First-principles data

## As6 Ge3 Mg1 Zn2 (C2)
optB86b-vdW results
remark: doubtful: it includes the strain energy of another functional's geometry
heat of formation: -0.1 eV atom⁻¹

## Ag2 Cd1 Ge1 S4 (I-42m), on the lattice of Ag2CdSnS4
DFT-LDA results
lowest optical phonon frequency at Γ (imaginary shown as negative): 45.76 cm^-1

## InGaSeTe (P3m1), -1.5% biaxial strain in the (0001) plane
r2SCAN+D3(BJ) results
out-of-plane strain normal to (0001): 0.856 %

## Pd5Ag3 intermetallic (Cmmm), -0.8% uniaxial strain along [010]
DFT (PBEsol) results
remark: without LO-TO splitting
highest-frequency Γ mode without LO–TO splitting: 214 cm^-1

## Al7 As5 Sb2 (I-4m2)
PET-OMat-S (machine-learned potential) results
volume per atom: 25 Å3/atom

## AgSn intermetallic (P21/m)
r2SCAN meta-GGA results
lowest optical phonon frequency at Γ (imaginary shown as negative): 41.68 cm^-1

## PtNi2Zn intermetallic (I-4m2)
PBEsol+DMFT results
largest local d moment surviving at long times in the paramagnet: 0.356 Bohr magnetons
largest instantaneous d-electron local moment: 1.018 Bohr magnetons
quasiparticle mass renormalization: 2.057

## scandium silver oxide ScAgO2 (P63/mmc)
MS2 results
volume per atom: 14 Å3/atom

## yttrium palladium silicide YPd5Si (P4/mmm)
PET-OMAD-S (machine-learned potential) results
polycrystalline shear modulus in the Voigt-Reuss-Hill approximation: 60.15 GPa
Young's modulus (Voigt–Reuss–Hill average): 159.3 GPa
c11: 220.2 GPa
c12: 132.1 GPa
c13: 104.9 GPa
c33: 238.2 GPa

## ScGa4AlSb6 (P3m1)
DFT (PBEsol) results
lowest optical phonon frequency at Γ (imaginary shown as negative): 10.84 cm^-1

## sodium tin antimonide NaSnSb (R3m)
DFT-LDA results
heat of formation: -0.2 eV atom⁻¹

## ScAgS2 (P3m1)
DFT (PBEsol) results
heat of formation: -1.2 eV atom⁻¹

## La4GeP (P4/mmm)
DFT (PBEsol) results
heat of formation: -0.8 eV atom⁻¹

## calcium aluminum arsenide CaAl2As2 (R-3m)
WC results
volume per atom: 23 Å3/atom

## Cu2 S4 Si1 Sr1 (I-42m), +1.2% biaxial strain in the (001) plane
HSE06 hybrid DFT results
remark: without LO-TO splitting
highest-frequency Γ mode without LO–TO splitting: 527 cm^-1

## CaSn2Se3 (Immm), +2.25% shear strain between [001] and [010]
r2SCAN+D3(BJ) results
remark: doubtful: the cell may not be fully relaxed
theoretical minimum direct energy gap: 0.802 eV

## lithium strontium antimonide LiSrSb (P4/nmm)
PET-OMat-S (machine-learned potential) results
c44: 26.03 GPa
ν (Hill average): 0.201
longitudinal wave speed cL in a polycrystal: 3.909 km/s
transverse acoustic velocity vT in polycrystalline form: 2.390 km/s
Debye temperature from elastic constants: 258.6 K

## Ge1 O5 Y2 (Cmc21)
DFT (PBEsol) results
effective mass of electrons: 0.53 m_e

## AlB2-type YB2 (P6/mmm)
optB88-vdW results
volume per atom: 12 Å3/atom
experiment: volume 11.98 Å³/atom (diffraction)

## NiCu4 intermetallic (I4/m)
HSE06 hybrid DFT results
volume per atom: 12 Å3/atom

## lithium technetium fluoride LiTcF6 (Fm-3m)
DFT (PBEsol) results
lowest optical phonon frequency at Γ (imaginary shown as negative): 20.72 cm^-1

## Ti4CoPd intermetallic (Cmmm)
HSE06 hybrid DFT results
volume per atom: 15 Å3/atom

## As1 Br6 Mg1 Rb1 (P312)
DFT (PBEsol) results
bulk elastic modulus: 14 GPa

## BaCaAlAu2 intermetallic (I-4m2)
DFT (PBEsol) results
bulk elastic modulus: 54 GPa